Simulation summary

At the MACE-MPA-0 (machine-learned potential) level, AgW [Pm$\bar{3}$m] (external pressure of 4 GPa) (remark: without LO-TO splitting) shows a highest zone-center phonon frequency of 160 cm⁻¹.
At the PET-MAD-S 1.6 (machine-learned potential) level, CHf$_2$N$_3$Nb$_3$Si [Imm2] (remark: without LO-TO splitting) shows a highest zone-center phonon frequency of 622 cm⁻¹.
According to DFT (PBEsol), BaCaMgO$_6$Te [F$\bar{4}$3m] (cell parameters taken from BaSrMgTeO$_6$) (remark: without LO-TO splitting) has a highest zone-center phonon frequency of 749 cm⁻¹.
According to DFT (PBEsol), MoN$_2$Zr [P$\bar{3}$m1] (remark: without LO-TO splitting) has a highest zone-center phonon frequency of 572 cm⁻¹.
At the DFT (PBEsol) level, SnCN2 [R-3m] (remark: without LO-TO splitting) shows a highest zone-center phonon frequency of 1897 cm⁻¹.
According to r2SCAN meta-GGA, cinnabar-type HgTe (+0.75% biaxial strain parallel to (0001)) (remark: without LO-TO splitting) has a highest zone-center phonon frequency of 178 cm⁻¹. As measured, HgTe (zinc blende, F-43m) has a highest zone-centre phonon of 116 cm⁻¹ (film, 1.5 K, resonant Raman scattering).
According to PET-OMat-S (machine-learned potential), MoO$_{12}$Te$_3$ [Im$\bar{3}$m] (remark: without LO-TO splitting) has a highest zone-center phonon frequency of 913 cm⁻¹.
At the DFT (PBE) level, BaO$_3$Ti [Pm$\bar{3}$m] (cell parameters taken from PbTiO$_3$) (remark: without LO-TO splitting) shows a highest zone-center phonon frequency of 482 cm⁻¹. Experiment gives unstrained BaO3Ti (P4mm) a highest zone-centre phonon of 515 cm⁻¹ (single crystal, Raman).
At the r²SCAN+rVV10 level, BrIPb [P3m1] (remark: without LO-TO splitting) shows a highest zone-center phonon frequency of 122 cm⁻¹.
According to DFT (PBEsol), CuPt-ordered AsGa$_2$P (remark: without LO-TO splitting) has a highest zone-center phonon frequency of 350 cm⁻¹.
At the MACE-MPA-0 (machine-learned potential) level, TiTaRuCu [F-43m] (at 6 GPa) (remark: without LO-TO splitting) shows a highest zone-center phonon frequency of 229 cm⁻¹.
According to PET-MAD-S 1.6 (machine-learned potential), columbite O$_2$Ti (uniaxial strain ε = +1% along [001]) (remark: without LO-TO splitting) has a highest zone-center phonon frequency of 796 cm⁻¹. When unstrained O2Ti (rutile, P42/mnm) is measured, the highest zone-centre phonon is 24.78 THz (B2g mode, Raman scattering).
At the DFT (PBEsol) level, NiSi [Pmmn] (-0.75% uniaxial strain along [100]) (remark: without LO-TO splitting) shows a highest zone-center phonon frequency of 415 cm⁻¹. Experiment gives NiSi (Pnma) a highest zone-centre phonon of 398 cm⁻¹ (film, Raman scattering at room temperature).
At the DFT (PBEsol) level, O$_3$PbZr [P4mm] (-1% biaxial strain parallel to (001)) (remark: without LO-TO splitting) shows a highest zone-center phonon frequency of 566 cm⁻¹.
At the PET-OMat-S (machine-learned potential) level, WAl [P-6m2] (on the lattice of TiAl) (remark: without LO-TO splitting) shows a highest zone-center phonon frequency of 330 cm⁻¹.
At the r2SCAN meta-GGA level, SiPN3 [Amm2] (remark: without LO-TO splitting) shows a highest zone-center phonon frequency of 1150 cm⁻¹.